With rVV10, we obtain for MoZnF6 (space group C2/m) (remark: without LO-TO splitting) a highest phonon wavenumber at q = 0 (without LO–TO splitting) of 588 cm⁻¹.
Calculations on Mn2B (space group I4/mcm) with BLYP yield an electronic density of states near the Fermi level (within about 0.4 eV) of 0.997 states/eV per atom.
Calculations on CoCeGe3 (space group I4mm) with DFT (PBEsol) yield an electronic density of states near the Fermi level (within about 0.4 eV) of 2.031 states/eV per atom.
Calculations on a neutral Sn vacancy (6-fold site) in Pt3Sn4 (space group R-3m) (28-atom cell) with DFT (PBEsol) yield an electronic density of states near the Fermi level (within about 0.4 eV) of 0.364 states/eV per atom.
With MACE-MPA-0 (machine-learned potential), we obtain for CuP4 (space group P2_1/c) an enthalpy of formation of -0.07 eV/atom.
Calculations on CdAg2GeSeTe3 (space group Ama2) with DFT (PBEsol) yield an enthalpy of formation of -0.14 eV/atom.
With rSCAN, we obtain for tetragonal strontium tin oxide (space group I4/mcm) a cell volume per atom of 13.2 Å^3/atom. As measured, SrSnO3 (Pnma) has a volume of 13.07 Å³/atom (diffraction).
With DFT (PBEsol), we obtain for the (100) surface of TiCu4 (space group Pnma) (8.9 Å film) an electron work function of 4.39 eV.
With r2SCAN+D3(BJ), we obtain for HfSbS4 (space group C2/m) a lattice parameter along the a axis of 13.43 angstrom, a length of lattice vector b of 3.651 angstrom, a c lattice constant of 6.480 angstrom, a calculated density of 5.112 g/cc, an average nearest-neighbor distance of 2.559 angstrom and a lattice angle β of the conventional cell of 118.8 degrees.
With DFT (PBEsol), we obtain for a neutral Cu-site vacancy (V_Cu) in a sheet of copper trifluoride (periodic cell with 32 atoms) (remark: doubtful: two programs disagree under PBEsol) a net μ_spin per cell of 11 Bohr magnetons and a highest spin moment of any atom of 1.095 Bohr magnetons.
Calculations on the (100) surface of BaPt2As2 (space group I4/mmm) (4.5 Å film) with DFT (PBEsol) yield an electronic density of states near the Fermi level (within about 0.2 eV) of 0.783 states/eV per atom.
Calculations on the (100) surface of CaTiIr2Ge (space group I-4m2) (8.1 Å film) with HSE06 hybrid DFT yield an electronic density of states near the Fermi level (within about 0.2 eV) of 0.513 states/eV per atom.
Calculations on neutral antisite vanadium on the Ta sublattice (site 1 of 2) in NbTa2VC4 (space group I-4m2) (periodic cell with 32 atoms) with DFT (PBEsol) yield an electronic density of states near the Fermi level (within about 0.4 eV) of 0.429 states/eV per atom.
Calculations on Ga8AgMg2 (space group Cmmm) with r2SCAN meta-GGA yield a lattice parameter along the a axis of 5.778 angstrom, a length of lattice vector b of 5.800 angstrom and a c lattice constant of 11.99 angstrom.
With HSE06 hybrid DFT, we obtain for a neutral Si-site vacancy (V_Si) (4-fold site) in AlNi4Y2Si3 (space group P-4m2) (periodic cell with 30 atoms) an electronic density of states near the Fermi level (within about 0.4 eV) of 0.494 states/eV per atom.
With r2SCAN meta-GGA, we obtain for a (001) film of HfIn2 (about 13 Å thick) an electronic density of states near the Fermi level (within about 0.2 eV) of 0.377 states/eV per atom.
Calculations on As substituting for S (next to 3 Cr and 1 In) in CuInCr4S8 (space group F-43m) (1 in 16) with HSE06 hybrid DFT yield a calculated widest band gap in the vicinity of the Fermi level of 0.538 eV, a calculated energy gap between occupied and unoccupied states of 0.000 eV, a net μ_spin per cell of 23 Bohr magnetons and a highest spin moment of any atom of 3.091 Bohr magnetons.
With r2SCAN+rVV10, we obtain for Ti2PtSe6 (space group P-31m) (remark: doubtful: the gap is so narrow that the bands may be inverted) a CBM effective mass of 1.13 m_0.
Calculations on a (10-11)-oriented Zn3Au3Ti surface (space group R-3) (11.0 Å thick film) with DFT (PBEsol) yield a net magnetic moment μ of 0.00 μ_B/atom.
With r2SCAN meta-GGA, we obtain for a Hg-on-In substitution (Hg_In) in InZn2PN4 (space group Pmn2_1) (substituted fraction x = 1/4) a lattice parameter along the a axis of 6.440 angstrom, a length of lattice vector b of 5.485 angstrom, a c lattice constant of 5.245 angstrom, an average of the 4 shortest interatomic distances from the doping site of 2.280 angstrom and a per-atom volume change ΔV/V_0 of 0.631 %.
Calculations on the (100) surface of NbMo4 (space group I4/m) (7.1 Å film) with SCAN+rVV10 yield an electronic density of states near the Fermi level (within about 0.2 eV) of 0.991 states/eV per atom.
With r2SCAN meta-GGA, we obtain for a (10-10)-oriented Pd2Te3 surface (space group P-3m1) (7.1 Å thick film) a surface energy of 0.33 J/m².
Calculations on a (10-10)-oriented W4NbTa surface (space group P-3m1) (11.7 Å thick film) with HSE06 hybrid DFT yield an electron work function of 4.19 eV.
Calculations on the (100) surface of BaGaAl (space group P4/nmm) (6.7 Å film) with HSE06 hybrid DFT (remark: doubtful: it includes the strain energy of another functional's geometry) yield a surface energy of 0.72 J/m².
Calculations on a neutral La-site vacancy (V_La) in Ga2Cu2LaMg (space group C2/m) (periodic cell with 24 atoms) with optPBE-vdW yield an electronic density of states near the Fermi level (within about 0.4 eV) of 0.528 states/eV per atom.
With HSE06 hybrid DFT, we obtain for a (10-10)-oriented Ti6BP2 surface (space group P-62m) (22.6 Å thick film) a calculated band gap of 0.00 eV.
With DFT (PBEsol), we obtain for a (11-20)-oriented In2Pd4LaMg surface (space group R-3m) (9.1 Å thick film) an electronic density of states near the Fermi level (within about 0.2 eV) of 0.523 states/eV per atom.
With r2SCAN meta-GGA, we obtain for LaCaBa2Te4 (space group P2/m) a cell volume per atom of 38.1 Å^3/atom.
Calculations on a neutral In-on-Sb antisite in CoNiInSb (space group Pmma) (32-atom cell) with r2SCAN meta-GGA yield an electronic density of states near the Fermi level (within about 0.4 eV) of 0.551 states/eV per atom, a spin polarization ratio near the Fermi energy of -19.59 %, a net μ_spin per cell of 8.403 Bohr magnetons and a highest spin moment of any atom of 1.308 Bohr magnetons.
Calculations on a Sb-on-Bi substitution (Sb_Bi) in MoBi2O6 (space group P4_2/mnm) (substituted fraction x = 1/8) with r2SCAN meta-GGA yield a lattice parameter along the a axis of 4.996 angstrom and a per-atom volume change ΔV/V_0 of 0.073 %.
Calculations on a (11-20)-oriented Zn4BeS5 surface (space group R3m) (7.4 Å thick film) with r2SCAN+D3(BJ)-ATM yield an ionisation energy of 6.43 eV.
With HSE06 hybrid DFT, we obtain for Au substituting for Ni in Heusler LiNi2Ge (space group Fm-3m) (1 in 16) an electronic density of states near the Fermi level (within about 0.4 eV) of 0.427 states/eV per atom.